DFT results

compound	space group	system	theory	result	expt.
monoclinic Hg2Sb3I	No. 15	-	r2SCAN+rVV10	heat of formation -0.12 eV/atom	-
KTlTe3	Cc	-	r2SCAN+rVV10	atomic volume 34.3 Å3/atom	-
BaTl2Sb	P4/mmm	wavelength: 633, thickness: 10	PBEsol, from the optical spectrum	plasma frequency of the Drude term 4.44 eV	-
trigonal Sr3CdTa2O9	No. 164	-	r2SCAN, averaged at 300 K	direction-averaged hole mass 0.88 m₀	-
hexagonal Zn4InGaO7	No. 194	-	r2SCAN+rVV10 with independent particles and HSE06's gap	independent-particle electronic dielectric constant 3.70; Abbe no. 15.6; polarization anisotropy of the absorption onset 0.30 eV; photovoltaic efficiency limit for an absorber thickness of 500 nm 5.9 %; linear absorption coefficient at a wavelength of 589 nm 0.00 per μm	-
hexagonal LiYPb	No. 186	spin-unpolarized	r²SCAN	atomic volume 23.9 Å3/atom	-
rock-salt ZrP	-	-	linear response in r2SCAN	electron-phonon mass enhancement parameter λ at the r2SCAN level 0.75	-
cubic Rb3RhF6	No. 225	-	HSE	computed bandgap energy 4.79 eV	-
KNa2MgP	P4/nmm	-	r²SCAN	heat of formation -0.45 eV/atom	-
cubic TiMoTc2	No. 225	-	r²SCAN	D_calc 9.50 g/cm^3; energy relative to competing phases -50 meV atom⁻¹; cohesive energy Ec 6.11 eV/atom; Fermi-level density of states 0.32 per eV per atom	-
L-SbOF	No. 62	-	r²SCAN	D_calc 5.13 g/cm^3; energy relative to competing phases -8 meV atom⁻¹; cohesive energy Ec 4.00 eV/atom	-
tetragonal RbAlSiTe4	No. 125	-	evGW0	computed bandgap energy 2.62 eV	-
tetragonal WGeSi	No. 129	species: Si	r²SCAN	energy released on reacting with solid Si 0.47 eV per Si atom; weight gain in the first step of silicon uptake 3.3 %	-
orthorhombic NaLi2PS4	No. 33	-	r²SCAN	D_calc 1.81 g/cm^3; energy relative to competing phases 28 meV atom⁻¹; cohesive energy Ec 3.49 eV/atom	-
monoclinic ZnBe(SeCN)4	No. 4	-	HSE06, on the structure from r2SCAN, of the electrons alone, at long wavelengths	refractive index from the HSE06 hybrid functional 1.730; Δn (HSE06) 0.307	-
orthorhombic Zn5Al	No. 65	-	PBEsol, Reuss's bound at 300 K	Reuss-averaged bulk modulus at 300 K (PBEsol) 77 GPa	-
trigonal Li3CuAl5	No. 164	-	r²SCAN	computed bandgap energy 0.00 eV	-
tetragonal NaICl4	No. 127	-	r²SCAN	heat of formation -0.86 eV/atom	-
orthorhombic Nb2BN	No. 63	-	GGA-PBEsol	ω_log 25.8 meV; clean-limit London penetration depth 49 nm; clean-limit coherence length 311 nm; relative spread of the superconducting gap Δk across the Fermi surface 272 %; λ⟨ω²⟩ 670 meV²	-
trigonal Ti3Ta2S7	No. 156	-	r2SCAN+D4	D_calc 5.79 g/cm^3; energy relative to competing phases 111 meV atom⁻¹; Fermi-level density of states 0.31 per eV per atom	-
trigonal Mg5Zn3Ta4O18	No. 143	-	HSE	computed bandgap energy 5.51 eV	-
orthorhombic LiNiF4	No. 65	-	r²SCAN	maximum local magnetic moment 0.87 μ_B; μ0M 0.00 T; lowest energy among non-FM spin configurations, referenced to FM -10 meV per magnetic atom	-
Sn2GeBr6	C2/m	-	r2SCAN+rVV10	heat of formation -0.74 eV/atom	-
triclinic SnGe2O5	No. 2	-	HSE	computed smallest direct gap 3.43 eV	-
vacancy-ordered double perovskite K2PdCl6	-	-	r2SCAN+rVV10	D_calc 2.97 g/cm^3; energy relative to competing phases -128 meV atom⁻¹; cohesive energy Ec 3.04 eV/atom	-
stibioclaudetite (SbAsO3)	-	-	r2SCAN+D4	electron band mass 1.05 m₀	-
tetragonal CsRbCl2F2	No. 107	-	r2SCAN+rVV10	atomic volume 26.0 Å3/atom	-
rock-salt NdS	-	-	r²SCAN	atomic volume 23.8 Å3/atom	volume = 23.16 Å³/atom (diffraction)
KAcS2	Fd-3m	-	r2SCAN+rVV10	magnetic moment 0.00 μ_B/atom	-
orthorhombic Ta3SnH2	No. 40	-	r²SCAN	heat of formation -0.12 eV/atom	-
monoclinic Ga2GeO5	No. 12	compare: mixture	PBE against the same mixture	PBE energy relative to the mixture of competing phases 6 meV atom⁻¹	-
hexagonal NaAu	No. 194	wavelength: 633, thickness: 10	PBEsol, from the optical spectrum	plasma frequency of the Drude term 5.60 eV	-